First-principles data

Experimentally, Mg2SiO4 (Pnma) has a volume of 10.33 Å³/atom (298 K, diffraction). When forsterite (Mg2SiO4) (Pnma) is calculated with SevenNet-0 (machine-learned potential), the volume is 10.7 Å³ per atom.
In the lab, HfO2 (P21/c) shows a volume of 11.53 Å³/atom (diffraction). When monoclinic HfO2 (P21/c) is calculated with r2SCAN+rVV10, the volume is 11.3 Å³ per atom.